* NaICl$_{2}$ in P6$_{3}$/mmc: DFT-HSE06 calculated band gap 2.4 eV
* beryllium zinc selenide Be$_{2}$ZnSe$_{3}$ in Cc, under biaxial strain of +3.6% in the (001) plane: DFT-PBEsol calculated band gap 2.3 eV
* Cs$_{2}$RbKCl$_{3}$F in Pm: DD-RSH-CAM calculated band gap 8.8 eV
* ZnGa$_{2}$GeN$_{4}$ in Pmm2: PBE0 calculated band gap 2.5 eV [experiment: ZnGa2GeN4 (alloy, P63mc): band gap = 3.02 eV]
* Mg6NbV2Pb3 in C2/m: optB86b-vdW calculated band gap 0.0 eV
* CoRhFeGa intermetallic in Pmmm: r²SCAN+rVV10 calculated band gap 0.0 eV
* PrMn$_{2}$GeSi in I4mm: DFT-HSE06 calculated band gap 0.0 eV
* sodium mercury gallium sulfide NaHg$_{2}$GaS$_{4}$ in I$\bar{4}$2m: r²SCAN0+SOC calculated band gap 2.6 eV
* AuNi₂ZnN in P4/mmm, No. 123: DFT (LDA) calculated band gap 0.0 eV
* magnesium cadmium zinc oxide MgCd$_{2}$ZnO$_{4}$ in R3m, sheared by +3.6% between the [0001] and [11$\bar{2}$0] axes: DFT-HSE06 calculated band gap 1.5 eV
* c-boron nitride, sheared by +1.5% between the [110] and [001] axes: WC calculated band gap 4.3 eV [experiment: unstrained BN (cubic, F-43m): band gap = 6.1 eV]
* LaCu$_{2}$Zn$_{2}$ intermetallic in I4/mmm: DFT-PBEsol calculated band gap 0.0 eV
* trivanadium silicide in Pm$\bar{3}$m: DFT-HSE06 calculated band gap 0.0 eV [experiment: V3Si (Pm-3n): band gap = 0 eV (a metal, no gap)]
* HfSiC$_{2}$ in P6$_{3}$mc, 5 GPa: DFT-HSE06 calculated band gap 1.7 eV
* potassium rubidium lithium telluride KRbLi$_{2}$Te$_{2}$ in P4mm: evGW0@r²SCAN calculated band gap 4.1 eV
* zinc iridium selenide ZnIr$_{2}$Se$_{4}$ in Fd$\bar{3}$m: DFT (LDA) calculated band gap 0.5 eV
* HfWCu intermetallic in P4/nmm: AM05 calculated band gap 0.0 eV
* GaGe$_{2}$SbSe$_{5}$ in P3m1: DFT-r2SCAN calculated band gap 0.0 eV
* Sc4GaAlN6 in Amm2, on the lattice of Sc4InAlN6: DSH calculated band gap 2.0 eV
* WMoRhCu intermetallic in Pmmm, at the lattice parameters of WMoRhPt: DFT (LDA) calculated band gap 0.0 eV
* dinickel boride in P$\bar{6}$2m: AM05 calculated band gap 0.0 eV [experiment: Ni2B (I4/mcm): band gap = 0 eV (metallic, no gap)]
* Mo3WN2 in Pmm2, -1% uniaxial strain along [001]: r²SCAN+SOC calculated band gap 0.0 eV
* As4S5 in P21/m, at 4 GPa: HSE06+D3(BJ) calculated band gap 1.8 eV
* B$_{7}$N$_{5}$P$_{2}$ in I$\bar{4}$m2: CAM-B3LYP (remark: doubtful: the k-mesh, or the interpolation on it, may be too coarse) calculated band gap 7.0 eV
* CsRb3H4Se4 in P1, -3% uniaxial strain along [100], other dimensions held: DFT-HSE06 calculated band gap 3.7 eV
* stannic sulfide in I$\bar{4}$2d: DFT-HSE06 calculated band gap 3.0 eV [experiment: SnS2 (P-3m1): band gap = 2.1 eV (n-type)]
* Al$_{3}$NAs$_{2}$ in Imm2: DFT-r2SCAN calculated band gap 0.2 eV
* MgCu$_{2}$SiSeTe$_{3}$ in Cm, +2.25% biaxial strain parallel to (001), zero out-of-plane strain: HISS calculated band gap 2.0 eV
* B$_{3}$As$_{2}$Sb in Imm2: r²SCANh calculated band gap 1.5 eV
* KHI$_{2}$ in I4/mcm: HISS calculated band gap 5.1 eV
* BiSeO in I4/mmm, 6 GPa: DFT-HSE06 calculated band gap 1.0 eV
* zirconium boride Zr$_{3}$B$_{4}$ in Immm, at the lattice parameters of Ti$_{3}$B$_{4}$: DFT-HSE06 calculated band gap 0.0 eV